DFT results

r²SCAN predicts that tetraindium tritelluride (In4Te3) (Pnnm) has an atomic volume of 33.2 Å³ per atom. Experiment gives it a volume of 31.62 Å³/atom (diffraction). RPBE gives the (121) face of Co4Mn (I4/m) a DFT-RPBE adsorption energy E_ads of H of -0.51 eV, a RPBE adsorption energy of OH of -0.34 eV and a RPBE adsorption energy of H relative to that of OH of -0.17 eV. r²SCAN predicts that the (101) face of Al6MoZr (P4/mmm) has an E_vac − EF of 4.27 eV. r²SCAN gives Hf16CrSc7N16 (Fmmm) a shear modulus of 109 GPa and a Young's modulus of elasticity of 271 GPa. r2SCAN+rVV10 gives CrMo8 (I4/mmm) an E_form of 0.06 eV atom⁻¹. r²SCAN predicts that Ga2MoTi3 (P-3m1) has a net magnetic moment μ of 0.00 μB per atom. r²SCAN gives the (10-17) face of molybdenum sesquioxide (Mo2O3) (R-3c) an E_vac − EF of 4.85 eV. r²SCAN gives ReSc6O12 (R-3) an atomic volume of 11.3 Å³ per atom.